Computed values

formula	symmetry	system	functional	remark	cell volume per atom [Å3/atom]	lab value
CdAlSbSe	R3m	-	r2SCAN-L	-	29.1	-
CrMn2Ni	P4/mmm	+1.5% uniaxial strain along [100]	MEAM (force field)	-	12.0	-
Cr2AlC	C2/m	-	MS-PBEl	doubtful	11.3	-
Mg₃Sn₂Se₅	R3̄m	-	r²SCAN	-	23.4	-
Ti₄Ni₄In₂BiSb	I4̄	-	HSE06	-	17.3	-
TaWGe	P4/nmm	-	BEEF-vdW	-	16.7	-
GaBP₂	P3m1	(0001) in-plane biaxial strain of -3%	HSE06	-	15.0	-
MoPt₂	Immm	(100) in-plane biaxial strain of -0.8%	MEAM (force field)	-	14.7	unstrained MoPt2 (Immm): volume = 15.06 Å³/atom (diffraction)